Computed values

Crystal	Space group	Case	Method	Remark	Result	lab value
Dy3GaSn4 intermetallic	P-6	(21-30) surface	DFT-r2SCAN	-	surface energy 0.79 J/m^2	-
mercury cadmium zinc telluride Hg2Cd2ZnTe5	I-4m2	-	Boltzmann equation in r2SCAN+rVV10	-	relative coherence contribution to the lattice thermal conductivity at 300 K (BTE, r2SCAN) 12.78 %; highest-to-lowest directional ratio of lattice thermal conductivity κl at 300 K obtained by solving the BTE with r2SCAN force constants 1.66; minimum over directions of the lattice thermal conductivity κl at 300 K from r2SCAN Boltzmann transport 0.52 W m⁻¹ K⁻¹; average relative linewidth ⟨Γ/ω⟩ at 300 K from the r2SCAN phonon Boltzmann equation 5.60 %; lattice thermal conductivity (κxx + κyy + κzz)/3 at 300 K (r2SCAN, BTE) 0.75 W m⁻¹ K⁻¹	-
ordered Ga0.5Al1.5Se3	P1	-	Meep, on r2SCAN with the gap of HSE06	-	extinction ratio of the wire grid at 193 nm 31.2 dB; 193 nm transmittance as a wire-grid polarizer 25 %	-
TaB	I41/amd	(112) surface	DFT-r2SCAN	-	surface energy 3.22 J/m^2	-
Ga4BiSb3	Pmn21	-	DFT-r2SCAN	-	mean atomic volume 29.6 Å^3/atom	-
zirconium oxide Zr3O	R-3c	-	DFT-r2SCAN	-	incompressibility 139 GPa	-
SrCa3Ga2Si6	P3m1	-	DFT-r2SCAN	-	mean atomic volume 21.6 Å^3/atom	-
AuPt2Sb4YZr2	I-42d	-	DFT-HSE06	-	computed band gap 0.73 eV	-
HfBi intermetallic	Cmcm	-	DFT-r2SCAN	-	formation energy from the elements -0.25 eV per atom	-
indium selenide In2Se3	P63mc	carriers: both	HSE06 with spin-orbit coupling where it matters, over all directions	-	effective mass of electrons 0.37 mₑ	In2Se3 (phase not stated): electron mass = 0.24 m_e
plutonium telluride Pu2Te5	Cmcm	-	r2SCAN+D4	-	mean atomic volume 30.3 Å^3/atom	-
Al3H2N9Ti5	R3m	(0001) surface	DFT-r2SCAN	-	surface energy 0.06 J/m^2	-
barium iron nitride BaFe2N2	Ibam	-	DFT-r2SCAN	-	maximum magnetic moment on an individual atom 2.54 μ_B; magnetisation μ0M 0.00 T	-
cesium telluride Cs2Te	Pnma	(101) surface	r2SCAN+rVV10	perhaps lowered by a distortion	surface energy 0.30 J/m^2	-
delafossite CuO2Sc	R-3m	-	DD-r2SCANH with spin-orbit coupling	-	computed band gap 3.96 eV	optical gap = 3.88 eV (3-layer polytype, powder, UV-vis absorption spectra)
half-Heusler TaCoSn	F-43m	temperature: 300, bands: hse06, carriers: holes, doping: 19	strained cells' stresses (r2SCAN)	-	input longitudinal modulus for the AMSET calculation 307 GPa	-